crystal	symmetry	system	theory	remark	result	observed
Pd5TlAs	P4/mmm	-2% uniaxial strain parallel to [100]	PET-OMat-S (machine-learned potential)	-	cell volume per atom 16.9 Å³ per atom	-
RuCo2PtAl4	Cmmm	ε_biax = -1.5% in the (001) plane, all other strains zero	SevenNet-0 (machine-learned potential)	-	energy relative to the unstrained structure 8.106 meV/atom; mean in-plane stress σ_∥ (positive = tensile) -7.013 GPa	-
TiS2	P-3m1	-	optB88-vdW	doubtful	mean density of states in a window of roughly ±0.2 eV centred on E_F 0.128 states/eV per atom	-
FeCoPt2	R3m	-	PBEsol	-	net spin moment 1.27 μB/atom	-
Sc6InAlN8	Pmmm	+1.5% uniaxial strain parallel to [100]	PET-OMat-S+D3(BJ) (machine-learned potential)	-	energy relative to the unstrained structure 2.798 meV/atom; uniaxial normal stress (compression negative) 5.364 GPa	-
delafossite ScCuO2	R-3m	-	r²SCAN+D3(BJ)	without LO-TO splitting	highest optical phonon frequency at Γ 709 1/cm	-
GeSn2Cu3O6	Pmm2	at p = 6 GPa	PBE+D3(BJ)	doubtful	mean density of states in a window of roughly ±0.4 eV centred on E_F 0.503 states/eV per atom; highest spin moment of any atom 0.391 Bohr magnetons	-
WMoSSe3	P3m1	+1.6% uniaxial strain along [11-20]	PBE+D3(BJ)	-	lattice constant a 3.251 angstrom; c-axis lattice parameter 25.14 angstrom; ρ 7.844 g/cc; mean nearest-neighbour (NN) spacing 2.486 angstrom; shortest S–neighbor distance in the first coordination shell 2.409 angstrom; largest S–ligand distance in the first coordination shell 2.428 angstrom	-
Sn4SeTe3	P4/mmm	-	PBEsol	-	lattice constant a 4.387 angstrom; c-axis lattice parameter 12.43 angstrom; ρ 6.503 g/cc; mean nearest-neighbour (NN) spacing 3.061 angstrom; shortest Te–neighbor distance in the first coordination shell 3.102 angstrom; largest Te–ligand distance in the first coordination shell 3.224 angstrom	-
K4PbI6	Pbam	-	PBEsol	-	ρ 4.203 g/cc; mean nearest-neighbour (NN) spacing 3.346 angstrom; lattice constant a 9.880 angstrom; b 19.97 angstrom; c-axis lattice parameter 4.506 angstrom; average nearest-neighbor distance at the 9-coordinate K site 3.714 angstrom	-
tetragonal HfO2	-	-	AM05	-	cell volume per atom 10.9 Å³ per atom	HfO2 (P21/c): volume 11.53 Å³/atom (diffraction)
Mg2SSe	P-4m2	+2% biaxial strain in the (001) plane	PBEsol	-	lowest Γ-point phonon frequency excluding acoustic modes (imaginary reported as negative) 102.5 1/cm; mean electronic dielectric constant ε_∞ 4.477; static refractive index n(0) averaged over directions 2.116; refractive index difference n_e − n_o -0.002	-